First-principles data

Task: estimate the HSE06 result for MgCaRb2Sb2 (#115) (uniaxial ε_[001] = +1%, ε_⊥ = 0).
Answer: mean NN distance 3.340 Å, shortest bond length from Mg to its first coordination sphere 3.069 Å and longest center-to-vertex distance in the Mg coordination polyhedron 3.069 Å

Q: What does PBEsol give for Ni3ScB2 (#191)?
A: The average DOS within approximately ±0.2 eV of the Fermi level is 0.634 states/eV per atom.

Q: What does PBEsol+DMFT give for MnRbSb (#129) (at the lattice parameters of RbMnAs) (remark: doubtful: this method may have relaxed the cell to another structure than the given one)?
A: The maximum dynamically screened moment of a d shell in the paramagnetic state is 4.432 μB and the instantaneous d-shell moment (maximum over sites) is 4.504 μB.

Task: estimate the r2SCAN+SOC result for AlCu2Ti (#123).
Answer: total magnetic moment per atom 0.23 μ_B/atom

Q: What does r2SCAN give for Ir2Bi2O7 (#227) (ε_[111] = -0.8%, uniaxial)?
A: The lattice parameter a is 10.35 Å, the density is 10.95 g/cm^3, the mean NN distance is 2.076 Å, the shortest bond length from Ir to its first coordination sphere is 2.009 Å, the longest center-to-vertex distance in the Ir coordination polyhedron is 2.020 Å and the average strain perpendicular to the loading direction is 0.247 %.
In the lab, unstrained Ir2Bi2O7 (cubic pyrochlore, Fd-3m) shows a = 10.311 Å (single crystal, 90 K, single-crystal X-ray diffraction).

Task: estimate the r2SCAN+rVV10 result for Sc2O3 (#61).
Answer: calculated band gap E_g 4.42 eV
In the lab, Sc2O3 (Ia-3) shows a band gap of 6.3 eV.

Q: What does mTASK give for HgCd3Se4 (#25)?
A: The conduction-band effective mass is 0.12 m_e.

Task: estimate the AK13 result for C6H6AlIO2 (#2) (at a pressure of 1 GPa) (remark: doubtful).
Answer: directionally averaged hole effective mass (harmonic mean) 3.885 m_e